| Formula | Symmetry | System | Theory | Remark | Result | experimental value |
|---|---|---|---|---|---|---|
| rhombohedral ordered Al0.25Ga0.75Sb0.25As0.75 | R3m, #160 | - | MACE-MPA-0+D3(BJ) (machine-learned potential) | - | longitudinal sound speed in the polycrystalline material 4.635 km s⁻¹; shear sound speed (polycrystalline) 2.471 km s⁻¹; ΘD (elastic) 284.3 K | - |
| B2 HfRu(1 1 0) surface | Pm-3m, #221 | 11.3 Å film | GGA-PBEsol | - | surface energy per unit area 2.58 J/m² | - |
| MgZnSi2N4 | Pc | - | GGA-PBE | - | formation enthalpy -0.99 eV/atom | - |
| PdPtGe2 | Pmn21 | (100) surface, 7.3 Å film | PET-OMAD-S (machine-learned potential) | - | surface energy per unit area 1.34 J/m² | - |
| rock-salt SiC | Fm-3m | (001) surface, 16.2 Å film | GGA-PBE | - | electronic density of states near the Fermi level (within about 0.2 eV) 0.218 states/eV per atom | - |
| monoclinic ordered Sc0.6Al0.2In0.2N | P2/m, #10 | - | GGA-PBE | doubtful: it includes the strain energy of another functional's geometry | mixing energy relative to Sc3In2N5 and Sc3Al2N5 in the R-3m structure 44.67 meV/atom | - |
| monoclinic ordered Ge0.5Si0.5O2 | P21, #4 | - | GGA-PBEsol | - | unit-cell parameter a 4.999 angstrom; lattice constant b 5.037 angstrom; length of lattice vector c 7.036 angstrom | - |
| monoclinic Ga5AlSb6 | P2, #3 | - | r²SCAN | - | unit-cell parameter a 6.142 angstrom; lattice constant b 6.145 angstrom; length of lattice vector c 9.710 angstrom | - |
| diyttrium carbide electride(11-20) surface | R-3m, #166 | 7.1 Å film | r²SCAN | - | surface energy per unit area 1.35 J/m² | - |
| skutterudite cobalt triantimonide | - | platinum atom occupying a cobalt lattice site (Pt_{Co}), 1 in 8 | r²SCAN | - | unit-cell parameter a 9.116 angstrom; mean dopant–neighbour distance over the 6 closest atoms 2.651 angstrom; change in cell volume per atom 2.130 % | - |
| CsGaS2-mC16 | C2/c | (001) surface, 11.0 Å film | HSE06@PBE | - | valence band maximum below the vacuum level 6.05 eV | - |
| trigonal ordered AlSe0.5S0.5 | P-3m1, #164 | atomically thin sheet, 1 layer | LDA | - | computed electronic band gap 1.98 eV | - |
| trigonal ZrTi2N3 | P-3m1, #164 | neutral missing zirconium atom (v_{Zr}), 24-atom cell | LAK | - | electronic density of states near the Fermi level (within about 0.4 eV) 0.342 states/eV per atom | - |
| tetragonal ordered HfGe0.5Si0.5O4 | I-4, #82 | zirconium atom occupying a hafnium lattice site (Zr_{Hf}) (site 2 of 2), 1 in 4 | mBJ | - | computed max. energy gap near EF 5.317 eV; computed gap between the highest occupied and lowest unoccupied levels 5.317 eV | - |
| orthorhombic ordered AlP0.6As0.4 | Imm2, #44 | - | rSCAN | doubtful | electron effective mass m* 0.33 m_0 | - |
| rhombohedral ordered Cd0.4Hg0.4Zn0.2Te(11-20) surface | R3m, #160 | 4.6 Å film | GGA-PBE | - | surface energy per unit area 0.12 J/m² | - |
| MoSi2C3 | Imm2 | - | r²SCAN | doubtful: it includes the strain energy of another functional's geometry | formation enthalpy 0.17 eV/atom | - |
| orthorhombic lead iodide | Cmce, #64 | atomically thin sheet, 3 layers | HSE06@PBE | - | valence band maximum below the vacuum level 6.58 eV | - |
| BaSrTi2O6 | I4mm | As substituting for O (5-fold site), 4.17% As | GGA-PBE | - | unit-cell parameter a 5.509 angstrom; length of lattice vector c 9.588 angstrom; mean dopant–neighbour distance over the 2 closest atoms 2.475 angstrom; change in cell volume per atom 13.00 % | - |
| monoclinic MoReSe4 | Cm, #8 | - | rSCAN | - | electronic density of states near the Fermi level (within about 0.2 eV) 0.399 states/eV per atom | - |
| rhombohedral Li2NbBiO6(11-20) surface | R-3, #148 | 10.4 Å film | GGA-PBEsol | - | average nearest-neighbor distance ⟨dNN⟩ 1.949 angstrom; film thickness t from the outermost nuclear positions 9.727 angstrom; shortest nearest-neighbor distance 1.770 angstrom | - |
| rhombohedral ordered Sn0.5Ge0.5Se0.5Te0.5(11-20) surface | R3m, #160 | 4.2 Å film | GGA-PBE | - | EA 3.81 eV | - |
| cubic cobalt | Fm-3m, #225 | - | LAK | - | electronic density of states near the Fermi level (within about 0.4 eV) 0.602 states/eV per atom; spin polarization ratio near the Fermi energy -62.14 %; maximum local spin moment 1.908 μB | Co (cubic close-packed (fcc), nanocrystalline, Fm-3m): ordered moment = 1.8 μB (film, 21.6 nm, for Co, 300 K, SQUID magnetometry) |
| SiGe3C4 | Pm-3m | - | GGA-PBE | - | calculated density 6.112 g cm⁻³; average nearest-neighbor distance ⟨dNN⟩ 2.153 angstrom; unit-cell parameter a 4.307 angstrom; average bond length from Ge to its 6 closest atoms 2.153 angstrom; average bond length from Si to its 6 closest atoms 2.153 angstrom | - |